First-principles data

According to r²SCAN+U, Mn3WO6 [R-3] has an atomic volume of 11.9 Å³/atom. In experiments on it, the volume is 11.96 Å³/atom (diffraction). At the r2SCAN meta-GGA level, a disordered solid solution of GdAl0.875Sc0.125O3 [Pnma, orthorhombic] shows an E_mix of 14.6 meV/atom, a regular-solution interaction parameter of 0.665 eV per shared site, a total spin moment per atom of 0.00 μ_B/atom, a crystallographic density D_x of 7.30 g/cc and an excess volume over the linear Vegard interpolation between end members of 0.4 %. According to r²SCAN+rVV10 with HSE06 band edges, a missing Mg atom in Cd1 Mg1 Se1 Te1 [R3m, rhombohedral] (remark: further charges may be stable) has a number of unpaired electrons in the -1 charge state of 1 and a number of unpaired electrons in the -2 charge state of 0.00. According to r2SCAN meta-GGA, the (10-12) surface of MgCN2 [P63/mmc] (ending in N over C, from the bulk band edges) has an E_vac − E_VBM of 6.19 eV. According to r2SCAN meta-GGA, the (11-21) surface plane of In1 La1 Pt1 [P-62m, hexagonal] (2 Pt termination above 2 La) has a work function Φ of 3.27 eV. At the HSE06 hybrid DFT level, a N-for-O substitution adjacent to a H interstitial in zircon-type HfSiO4 (remark: N_O–H_i(-2) is lower with its parts further apart) shows a pair binding energy ((N_O-H_i)^{2-} formed from N_O^{-} + H_i^{-}, positive if bound) of -0.48 eV. At the r2SCAN meta-GGA level, the (100) surface plane of Co3 Ga4 Mn1 [P4/mmm, tetragonal] (4 Ga termination above MnCo3) shows a work function Φ of 3.99 eV. At the r²SCAN+rVV10 level, the (111) surface plane of antiperovskite Sr3PbO [Pm-3m, cubic] (O termination above Sr3Pb and, on the other side, Sr3Pb termination above O) shows an average surface energy of 1.15 J m⁻² and a mean tensile surface stress averaged over in-plane directions of -0.3 N/m. At the r²SCAN with HSE06 band edges level, a missing Ba atom in Ba2 O6 Sr1 Te1 [R-3, rhombohedral] (remark: further charges may be stable) shows a ZPL (e⁻ capture at q = -1) of 3.91 eV, a relaxation energy for electron capture in charge state -1 of 1.41 eV, a mean phonon energy E_ph for capture of an electron by the -1 charge state of 52 meV, a lower bound on the electron–phonon coupling strength (Huang–Rhys S) for electron capture at defect charge -1 of 27.3, a classical energy barrier to non-radiative electron capture by the defect in charge state -1 of 1.10 eV and an E_em (radiative e⁻ capture, initial charge -1) of 2.50 eV. According to r²SCAN+rVV10 with HSE06 band edges, a F-for-Cl substitution in Ag1 Au1 Cl4 [C2/c, monoclinic] (crystallographic site 8f, atomic coordinates (0.12, 0.02, 0.41)) has a ZPL (e⁻ capture at q = +1) of 1.60 eV, a relaxation energy for electron capture in charge state +1 of 0.33 eV, a mean phonon energy E_ph for capture of an electron by the +1 charge state of 22 meV, a lower bound on the electron–phonon coupling strength (Huang–Rhys S) for electron capture at defect charge +1 of 15.3, a classical energy barrier to non-radiative electron capture by the defect in charge state +1 of 1.21 eV and an E_em (radiative e⁻ capture, initial charge +1) of 1.27 eV. At the r2SCAN meta-GGA level, the (001) surface plane of Fe1 O6 Ru1 Sn1 [P42nm, tetragonal] (half a layer of SnO2 termination above RuO2) shows a work function Φ of 5.53 eV. According to r2SCAN meta-GGA, the (101) surface plane of Al8 Cu4 Y1 [I4/mmm, tetragonal] (half a layer of Al termination above YCu2Al2) has a work function Φ of 4.12 eV.